Calculations on a neutral In-on-Al antisite (In_Al) in In2AlAs3 in Cm, #8 (vs. pure elements, 30 atoms/cell) with MACE-MPA-0 (machine-learned potential) yield a defect formation energy of 0.50 eV. With PBE+D3(BJ), we obtain for the (11-20) CaCd2As2 surface in P-3m1, #164 (8.9 Å slab) (remark: doubtful: it includes the strain energy of another functional's geometry) a surface energy of 0.87 J/m2. Calculations on a Pb substitutional on In (Pb_In) in InGaS2 in P63mc, #186 (on 1 of 8 sublattice sites) with PBE+D3(BJ) yield a computed widest gap near the Fermi level of 0.361 eV and a computed gap between filled and empty levels of 0.000 eV. With GGA-PBEsol, we obtain for TiTaC2 in R-3m a density of states within about 0.2 eV of the Fermi level of 0.295 states/eV per atom and a mean Fermi velocity of 6.834 10⁵ m/s. With HSE06@PBE, we obtain for the (1 0 0) Sn2SSe surface in Pmn21, #31 (6.2 Å slab) a computed band gap of 1.07 eV. With AM05, we obtain for the (11-20) NaBiTe2 surface in R-3m, #166 (6.8 Å slab) an electron affinity of 4.00 eV. With GGA-PBE, we obtain for the (1 0 0) Pd2GeSi surface in Pmn21, #31 (5.2 Å slab) a work function of 4.38 eV. Experimentally, LiZnP (F-43m) has a volume of 16.08 Å³/atom (diffraction). With GGA-PBE, we obtain for Nowotny–Juza LiZnP a volume of 16.1 Å³/atom. Calculations on a sheet of ScSbSe2Te with HSE (remark: doubtful) yield an electron affinity of 4.61 eV. Calculations on B20 CoSi in P213, #198 with GGA-PBEsol yield a volume of 10.6 Å³/atom. Calculations on a sheet of NbWTe4 in Cm (2 layers) with PBE+D3(BJ) yield a mean distance to the nearest neighbour of 2.728 Å, a height between the outermost atoms of 10.54 Å and a mean spacing of the layers of 6.710 Å. Experimentally, Sb2SeTe2 (alloy, R-3m) has a band gap of 0.42 eV (98 K, FTIR). Calculations on Sb2SeTe2 in Pm, #6 with HSE06@PBE (remark: doubtful: the gap is so narrow that the bands may be crossed or inverted) yield a computed smallest direct gap of 0.052 eV. With AM05, we obtain for a Bi substitutional on Zr (Bi_Zr) (site 2 of 2) in Zr3SiO8 in Cmmm, #65 (on 1 of 6 sublattice sites) (remark: doubtful: it includes the strain energy of another functional's geometry) a substitution energy of 7.39 eV. Calculations on the (11-20) SnSi2CGe2 surface in P3m1, #156 (7.6 Å slab) with GGA-PBEsol yield a work function of 4.62 eV. As measured, NiSi2 (Fm-3m) has a work function of 5.03 eV. Calculations on the (110) surface of NiSi2 in Fm-3m (7.6 Å film) with GGA-PBEsol yield a work function of 4.67 eV. Calculations on AlNO4 in P21, #4 with PBE+D3 yield a volume of 11.2 Å³/atom. Calculations on SnSi4C3Ge2 in Cm with GFN1-xTB (tight binding) yield a density of states within about 0.4 eV of the Fermi level of 0.218 states/eV per atom. When the (001) surface of MgO (Fm-3m) is measured, the surface energy is 1.15 J/m² (single crystal, (001) face, 298 K, in air, cleavage). With r²SCAN, we obtain for the (0 0 1) MgO surface in Fm-3m, #225 (12.5 Å slab) a surface energy of 1.10 J/m2. With PBE+D3, we obtain for the neutral Al vacancy (V_Al) (site 2 of 2) in In3Al2P5 in Cm, #8 (vs. pure elements, 30 atoms/cell) (remark: doubtful: it includes the strain energy of another functional's geometry) a defect formation energy of 4.88 eV. Calculations on the neutral S vacancy (V_S) (site 1 of 8) in HfSn3S8 in P1, #1 (48-atom host supercell) with PBE+D3(BJ) yield a mean outward shift of the defect site's first shell of neighbours of 0.237 Å and a largest shift of a host atom of 0.273 Å. Calculations on the (11-20) KAsF6 surface in R-3, #148 (11.1 Å slab) with HSE06@PBE yield a computed smallest direct gap of 7.986 eV. With RPBE, we obtain for the (11-20) TiSiC2 surface in P3m1, #156 (4.9 Å slab) an electron affinity of 3.65 eV. With r²SCAN, we obtain for the neutral Ge vacancy (V_Ge) in HfZn2Ge in P4/mmm, #123 (32-atom host supercell) a density of states within about 0.4 eV of the Fermi level of 0.300 states/eV per atom. With GGA-PBEsol, we obtain for the neutral W vacancy (V_W) (site 3 of 3) in W3MoO12 in P4, #75 (32-atom host supercell) a mean outward shift of the defect site's first shell of neighbours of -0.417 Å and a largest shift of a host atom of 1.756 Å.